Q: What does r2SCAN give for monoclinic Sc-Pt-Al compound Sc3Pt4Al7 in C2/m, no. 12?
A: The incompressibility is 131 GPa.

Q: What does PBEsol give for TiV2Ga in Cmcm?
A: The incompressibility is 156 GPa.

Task: estimate the r2SCAN result for cubic Nb in Pm-3n, no. 223 (spin-restricted).
Answer: average volume per atom 18.5 Å³/atom
When Nb (Im-3m) is measured, the volume is 18.07 Å³/atom (diffraction).

Q: What does HSE06 give for B1 CaTe?
A: The calculated direct band gap is 3.54 eV, the calculated E_gap with SO coupling is 2.03 eV, the ρ is 4.28 g cm⁻³ and the signed distance to the hull of all other phases (positive above) is -953 meV atom⁻¹.
Experimentally, it has an optical gap of 4.1 eV and a density of 4.33 g/cm³ (B1).

Task: estimate the r2SCAN result for monoclinic BaSr7Mn4Ge8O4S24 in Cm, no. 8.
Answer: ρ 3.46 g cm⁻³, signed distance to the hull of all other phases (positive above) -1 meV atom⁻¹ and cohesive energy per atom 4.40 eV/atom

Q: What does G0W0 with spin-orbit coupling give for trigonal magnesium zinc sulfide (Mg3ZnS4) in P3m1, no. 156?
A: The calculated VBM–CBM gap is 4.51 eV.

Q: What does r2SCAN give for interstitial O in CuGa5O8 in F-43m (remark: sensitive to the k-mesh, with the framework broken)?
A: The single-atom oxygen binding energy in the host is 0.18 eV.

Q: What does HSE06 give for monoclinic sodium lanthanum ruthenium oxide (NaLa2RuO6) in P21/c, no. 14?
A: The calculated direct band gap is 2.82 eV and the calculated E_gap with SO coupling is 2.72 eV.

Q: What does r2SCAN give for monoclinic gadolinium bismuth niobium oxide (Gd12BiNb3O28) in C2/m, no. 12 (remark: the magnetic order is undecided)?
A: The magnetic moment is 0.64 μ_B/atom.

Q: What does HSE06 give for orthorhombic Ag2GeS3 in Cmc21, no. 36?
A: The calculated VBM–CBM gap is 1.65 eV.
Measurements on it find an optical gap of 2.04 eV (extrapolated as for an indirect gap, at an unstated temperature, by diffuse reflectance, on a polycrystalline sample).

Q: What does HSE06 give for monoclinic rubidium protactinium fluoride (Rb2PaF7) in C2/c, no. 15?
A: The calculated direct band gap is 6.39 eV.

Q: What does r2SCAN give for orthorhombic Y-Au compound YAu3 in Pmmn, no. 59?
A: The rigidity modulus is 28 GPa and the tensile modulus is 78 GPa.

Task: estimate the r2SCAN+rVV10 result for orthorhombic Sr2ZnAsP in Pmmn, no. 59.
Answer: hydrogenic acceptor binding energy 23.9 meV, orbit radius of an acceptor-bound hole in the hydrogenic model 15.8 Å, hydrogenic donor ionization energy E_D 18.9 meV, donor Bohr radius 20.3 Å and static dielectric constant for point-charge screening 17.8

Q: What does r2SCAN give for TiW8 in I4/mmm?
A: The ρ is 17.67 g cm⁻³, the signed distance to the hull of all other phases (positive above) is 0 meV atom⁻¹, the cohesive energy per atom is 7.66 eV/atom and the density of states at the Fermi energy is 0.31 per eV per atom.

Task: estimate the the study of a defect (r2SCAN, against HSE06's band edges) result for the point defect Br_i in β-BiTaO4.
Answer: defect formation energy at mid-gap under the most favorable growth conditions 4.09 eV and interstitial formation energy at mid-gap (elemental reference) 3.01 eV

Task: estimate the r2SCAN+rVV10 result for orthorhombic barium scandium oxide (Ba2Sc2O5) in Ima2, no. 46.
Answer: ρ 5.08 g cm⁻³, signed distance to the hull of all other phases (positive above) 41 meV atom⁻¹ and cohesive energy per atom 6.48 eV/atom

Q: What does r2SCAN+D4 give for hexagonal hafnium selenide (Hf3Se2) in P63/mmc, no. 194?
A: The rigidity modulus is 79 GPa and the tensile modulus is 197 GPa.

Task: estimate the r2SCAN+rVV10 result for the point defect V_S[0] in orthorhombic scandium indium sulfide (ScInS3) in Cmc21, no. 36 (at the S-rich extreme).
Answer: E_f 2.01 eV

Task: estimate the r2SCAN+rVV10 result for rhombohedral magnesium cadmium oxide (MgCdO2) in R-3m, no. 166.
Answer: magnetic moment 0.00 μ_B/atom

Q: What does r2SCAN give for the (11-20) surface of ScGaO3 in P63cm?
A: The E_ads(NH3) on a metal or metalloid ion is -1.01 eV.

Q: What does r2SCAN give for the (10-11) surface of rhombohedral Zr-Mn-Ni compound Zr2Mn3Ni in R-3m, no. 166?
A: The γ_surf is 1.91 J/m^2.

Q: What does r2SCAN give for tetragonal Ti-Ta-In compound Ti2Ta2In in I4/mmm, no. 139?
A: The incompressibility is 137 GPa.

Q: What does optB86b-vdW give for BS in R3m?
A: The formation energy is -0.46 eV/atom.

Task: estimate the r2SCAN result for the (100) surface of LiBi4Cu3W8O32 in P-1 (remark: perhaps lowered by a distortion).
Answer: γ_surf 0.45 J/m^2